Computed values

ScSbO4 [Cmmm]
functional: mBJ
theoretical band gap E_g: 3.27 eV

Sr2Ca [R-3m]
functional: r2SCAN
a-axis length: 4.181 Å
lattice constant c: 30.98 Å
theoretical density: 2.287 g/cm³
mean nearest-neighbour distance: 4.142 Å

NbV3Au3 [P6mm]
functional: PBEsol
remark: not the ground state; doubtful: two programs disagree under PBEsol
excess enthalpy over a mechanical mixture of P6/mmm Nb4Au3 and P6/mmm V4Au3: 53.31 meV atom⁻¹

zinc-blende MgSe [F-43m]
functional: HSE06
theoretical band gap E_g: 3.66 eV
observed: band gap 4.05 eV (zinc blende, 300 K)

RaPtBr6 [R-3m]
functional: PBEsol
cell volume per atom: 30.4 Å³ per atom

HfRh2Zn [Fm-3m]
functional: r2SCAN
theoretical density: 12.37 g/cm³
mean nearest-neighbour distance: 2.696 Å
a-axis length: 6.227 Å
avg. NN distance at the Rh site (8 neighbors): 2.696 Å

CaCu2Si [R-3m]
functional: r2SCAN
phonon-limited in-plane resistivity ρ_ab at 300 K: 12.83 uOhm cm
c-axis ρ_e-ph at 300 K: 53.40 uOhm cm
λ: 0.452
electron mean free path λ (300 K): 8.782 nm

SrFeIrP2 [I-4m2]
functional: PBEsol
bulk elastic modulus: 100 GPa

powellite (calcium molybdate), under biaxial strain of -1% in the (001) plane
functional: optB86b-vdW+U
cell volume per atom: 12.8 Å³ per atom
observed: unstrained CaMoO4 (I41/a): volume 12.98 Å³/atom (diffraction)

TaV5Pd4 [Cmmm]
functional: rev-vdW-DF2
remark: doubtful: it includes the strain energy of another functional's geometry
formation energy from the elements: -0.18 eV/atom

Zr3Mo [Immm]
functional: EAM (force field)
remark: without LO-TO splitting
highest Γ-point phonon frequency: 230 1/cm

Nb2O5 [C2/m]
functional: r2SCAN
remark: doubtful: two programs disagree under PBEsol
lattice constant c: 5.482 Å